Computed values

According to hybrid DFT (HSE06), AgBGeO4 (space group I-4, no. 82) has an enthalpy of formation of -1.68 eV atom⁻¹.
According to DFT (LDA), the magnesium mercury zinc selenide MgHg2Zn3Se6 (space group Cm, no. 8) (remark: doubtful: it includes the strain energy of another functional's geometry) has an enthalpy of formation of -0.57 eV atom⁻¹.
At the DFT (PBEsol) level, Mg5BeSSe5 (space group R3, no. 146) shows an enthalpy of formation of -1.17 eV atom⁻¹.
According to r2SCAN+D3(BJ), HfH2S2 (space group C2/m, no. 12) has an enthalpy of formation of -1.12 eV atom⁻¹.
According to DFT (PBEsol), Ni4B (space group R-3m) has an enthalpy of formation of -0.02 eV atom⁻¹.
According to PET-OMat-S (machine-learned potential), the Cu-Au-In compound CuAuIn (space group Imma, no. 74) has an enthalpy of formation of -0.07 eV atom⁻¹.
According to DFT (LDA), the Li-Ga compound Li8Ga (space group I4/mmm, no. 139) has an enthalpy of formation of -0.11 eV atom⁻¹.
At the PET-OMat-S (machine-learned potential) level, the Zn-Y compound Zn2Y (space group Fd-3m, no. 227) shows an enthalpy of formation of -0.36 eV atom⁻¹. As measured, Zn2Y (Imma) has a formation enthalpy of -143.8 kJ/mol, or -0.4968 eV/atom (powder, 298 K, zinc vapour pressure by dew point).
According to TPSS, the thallium nickel aluminum fluoride TlNiAlF6 (space group P312, no. 149) (remark: doubtful: it includes the strain energy of another functional's geometry) has an enthalpy of formation of -2.58 eV atom⁻¹.
At the AM05 level, the Co-Pt-Fe compound Co3Pt2Fe3 (space group R-3m, no. 166) (remark: doubtful: it includes the strain energy of another functional's geometry) shows an enthalpy of formation of 0.06 eV atom⁻¹.
According to PET-OMat-S (machine-learned potential), La3Au3Sb4 (space group I-43d) has an enthalpy of formation of -0.97 eV atom⁻¹.
According to MACE-MPA-0 (machine-learned potential), the europium zinc hydride Eu2ZnH6 (space group P-3m1, no. 164) has an enthalpy of formation of -0.45 eV atom⁻¹.
According to DFT (PBEsol), ordered Hg0.5Zn0.5Se0.875Te0.125 (space group P3m1, no. 156) has an enthalpy of formation of -0.37 eV atom⁻¹.
At the DFT (LDA) level, HfTe2 (hafnium(IV) telluride) (space group P63/mmc, no. 194) shows an enthalpy of formation of -0.67 eV atom⁻¹.
According to DFT (PBEsol), the Pt-Ag-Cu compound Pt3AgCu4 (space group P2/m, no. 10) has an enthalpy of formation of -0.08 eV atom⁻¹.
At the DFT (r2SCAN) level, Sb2SnTeSe4 (space group P1, no. 1) shows an enthalpy of formation of -0.22 eV atom⁻¹.
At the DFT (r2SCAN) level, CsCdBiBr6 (space group P-31c) shows an enthalpy of formation of -1.32 eV atom⁻¹.
At the r2SCAN+rVV10 level, PtAs2O2 (space group R-3m, no. 166) shows an enthalpy of formation of -0.20 eV atom⁻¹.
At the AM05 level, Y4IrS3 (space group Cmmm) (remark: doubtful: it includes the strain energy of another functional's geometry) shows an enthalpy of formation of -1.63 eV atom⁻¹.
According to DFT (PBEsol), BaCaSnBiO6 (space group F-43m, no. 216) has an enthalpy of formation of -1.92 eV atom⁻¹.
According to MS1, the titanium chromium niobium carbide TiCrNb2C4 (space group C2/m, no. 12) (remark: doubtful: it includes the strain energy of another functional's geometry) has an enthalpy of formation of -0.43 eV atom⁻¹.
According to DFT (PBEsol), the nickel lead hydride NiPbH6 (space group R-3m, no. 166) has an enthalpy of formation of 0.16 eV atom⁻¹.
At the DFT (r2SCAN) level, ordered Hf0.5Ti0.5As0.5Sb0.5 (space group P63mc, no. 186) shows an enthalpy of formation of -0.74 eV atom⁻¹.
According to rSCAN, Sr2AgCuS2F2 (space group P-4m2, no. 115) (remark: doubtful: it includes the strain energy of another functional's geometry) has an enthalpy of formation of -2.25 eV atom⁻¹.